DFT results

According to hybrid DFT (HSE06), Ti3TaAl2C2 (titanium tantalum aluminum carbide) (space group P3m1) has a ΔHf of -0.83 eV/atom. According to BLYP, K2NbRuO6 (space group Fm-3m) (remark: doubtful: it includes the strain energy of another functional's geometry) has a ΔHf of -2.02 eV/atom. According to DFT (r2SCAN), Co2Ta8SiGe (space group P422) has a ΔHf of -0.37 eV/atom. At the LAK level, Ti2PtSi2 (titanium platinum silicide) (space group Immm) shows a ΔHf of -0.83 eV/atom. At the GAM level, 2H-AlCuO2 shows a ΔHf of -1.61 eV/atom. At the DFT-PBEsol level, Li2SnO3 (lithium tin oxide) (space group Cmc21) shows a ΔHf of -1.84 eV/atom. At the DFT-PBEsol level, LiMnO2 (lithium manganese oxide) (space group P2/c) shows a ΔHf of -1.90 eV/atom. In the lab, LiMnO2 (Pmmn) shows a formation enthalpy of -839.4 kJ/mol (powder, 300 K). According to DFT (LDA), intermetallic Rh2CuAl2 (space group P3m1) has a ΔHf of -0.50 eV/atom. According to DFT (r2SCAN), Zr2TaN3 (zirconium tantalum nitride) (space group Immm) has a ΔHf of -1.62 eV/atom. According to DFT (LDA), Nb3Mo4 (space group R-3m) (remark: doubtful: it includes the strain energy of another functional's geometry) has a ΔHf of -0.10 eV/atom. At the DFT (r2SCAN) level, MgCo6P4 (space group P-6m2) shows a ΔHf of -0.55 eV/atom. At the MACE-MPA-0 (machine-learned potential) level, Au2CuAsTe4 (space group I-42m) shows a ΔHf of -0.03 eV/atom.